Formula & Symmetry & Case & Functional & Result & measured \\
\hline
Rb₂AgTlF₆ & C2/m & +2% [100] uniaxial strain, lateral dimensions fixed & r2SCAN meta-GGA & electron effective mass 0.54 m_e & - \\
red lead (Pb₃O₄) & P4₂/mbc & under uniaxial strain of -1.2% in the [110] direction & DFT (PBEsol) & volume 18 Å³/atom & unstrained Pb3O4 (P42/mbc): volume = 18.20 Å³/atom (293 K, diffraction) \\